DFT results

PBEsol run on trigonal ordered Cd₀.₅Zn₀.₅S₀.₅Se₀.₅ (P3m1, no. 156) finished: volume = 24.1 Å^3/atom
PET-OMAD-S+D3(BJ) (machine-learned potential) run on nevskite (BiSe) (P-3m1), +0.5% biaxial strain in the (0001) plane finished: volume = 27.4 Å^3/atom; vs experiment: unstrained BiSe (Fm-3m): volume 26.87 Å³/atom (diffraction)
rev-vdW-DF2 run on monoclinic SnTiMoTe₆ (Cm, no. 8), (001) plane strained biaxially by +1% finished: volume = 27.9 Å^3/atom
rSCAN run on tetragonal ordered PbS₀.₅Te₀.₅ (P4/mmm, no. 123) finished: volume = 30.9 Å^3/atom
r2SCAN run on rock-salt HfC (Fm-3m) finished: volume = 12.4 Å^3/atom
PET-OMat-S (machine-learned potential) run on rhombohedral CrPt₃Si₄ (R3, no. 146) finished: volume = 13.9 Å^3/atom
MACE-MPA-0+D3(BJ) (machine-learned potential) run on monoclinic ordered Mg₀.₂Zn₀.₈O (C2/m, no. 12), (001) plane strained biaxially by -0.5% finished: volume = 9.8 Å^3/atom
PET-OMat-S (machine-learned potential) run on tetragonal ThRh₂Si₂ (I4/mmm, no. 139), (100) plane strained biaxially by +2.4% finished: volume = 17.7 Å^3/atom